1. ordered Hf0.5Zr0.5PCl (Pm): PBE (remark: doubtful) mean electron effective mass 1.03 m_e
2. Ta (tantalum metal), (111)-cut slab, approximately 10 Å thick, with Nb on the outermost Ta sites: r2SCAN density of states within about 0.2 eV of the Fermi level 1.099 states/eV per atom
3. Si3H, neutral Si vacancy (site 2 of 3) in a sheet, 32-atom cell: PBEsol height between the outermost atoms 10.03 Å, mean outward shift of the defect site's first shell of neighbours -0.530 Å, largest shift of a host atom 1.124 Å
4. LiPtF6 (R-3): PBEsol lattice constant a 5.053 Å, lattice constant c 13.50 Å; vs experiment: a = 5.027, c = 13.656 Å (299 K, synchrotron powder XRD)
5. SnAlCuO4 (Imma): LDA net magnetic moment 0.0 μB/atom
6. SnKCsCl6 (F-43m): PBE lattice constant a 10.49 Å, density 2.896 g/cm³, mean distance to the nearest neighbour 2.751 Å, shortest distance between two atoms 2.476 Å
7. GaScO3 (R-3), Sn substituting for Sc, 1 in every 8 substituted: SCAN (remark: doubtful: it includes the strain energy of another functional's geometry) substitution energy 7.1 eV
8. BiSbSeTe2 (P2/m), 2D sheet, 1-layer slab: MS2 electron affinity 4.4 eV
9. PdSn, (010) film, about 8 Å thick: PBE density of states within about 0.2 eV of the Fermi level 0.449 states/eV per atom
10. m-zirconium dioxide (010) surface, thickness t = 10.5 Å: PBE calculated smallest direct gap 1.993 eV; vs experiment: bulk ZrO2 (monoclinic, P21/c): smallest direct gap = 5.3 eV (electron energy loss spectroscopy)
11. ordered MgGe0.5Si0.5O3 (R3), Sn substituting for Mg (site 2 of 2), 1 in every 8 substituted: PBEsol+D3(BJ) (remark: doubtful: it includes the strain energy of another functional's geometry) substitution energy 6.0 eV
12. ordered Sr0.75Ca0.25Si2 (R32), neutral Si self-interstitial, pure-element reservoirs, 24-atom supercell: SCAN (remark: doubtful: it includes the strain energy of another functional's geometry) formation energy 2.5 eV
13. ordered Mg0.5Cd0.5Ag (Fm-3m), neutral Ag monovacancy, pure-element reservoirs, 32-atom supercell: PBEsol formation energy 0.7 eV
14. orthorhombic zinc germanium nitride: HSE06@PBE calculated band gap 3.3 eV; vs experiment: band gap = 3.2 eV
15. rock-salt AgBr (Fm-3m), (001) surface, 8.8 Å film: PBE+D3(BJ) ionization energy 5.3 eV; vs experiment: AgBr (Fm-3m): ionisation energy = 6 eV (photoemission threshold)
16. CsI (cesium iodide), (110)-cut slab, approximately 11 Å thick, with K on the outermost Cs sites: HSEsol calculated band gap 4.2 eV
17. tetradymite-type Sb2SeTe2, neutral Sb monovacancy, pure-element reservoirs, 35-atom supercell: r2SCAN+D3(BJ) (remark: doubtful: it includes the strain energy of another functional's geometry) formation energy 1.7 eV
18. In3ScC3 (11-20) surface (P-6m2), thickness t = 9.5 Å: PBEsol surface energy 0.4 J/m2
19. NiPd (100) surface (Pmmn), thickness t = 8.1 Å: vdW-DF-cx net magnetic moment 0.5 μB/atom
20. CuC2N2S2 (P-1): r2SCAN+D3(BJ) density of states within about 0.4 eV of the Fermi level 0.246 states/eV per atom
21. Bi3SbAs2Se3Te6, sheet: r2SCAN mean distance to the nearest neighbour 2.871 Å, height between the outermost atoms 7.447 Å, lattice constant a 4.186 Å, lattice constant b 21.90 Å, mean distance from Sb to its 3 nearest neighbours 3.003 Å, mean distance from As to its 3 nearest neighbours 2.709 Å
22. rock salt lead(II) telluride (110) surface, thickness t = 6.8 Å: PBEsol surface energy 0.5 J/m2
23. Mo2SeTe3 (Pmn21), sheet, 2 layers: vdW-DF-C09 calculated smallest direct gap 0.898 eV
24. stishovite (silicon dioxide) (P42/mnm), neutral O monovacancy, in the silicon-rich limit, using a cell of 24 atoms: PBEsol+D3(BJ) (remark: doubtful: it includes the strain energy of another functional's geometry) formation energy 2.4 eV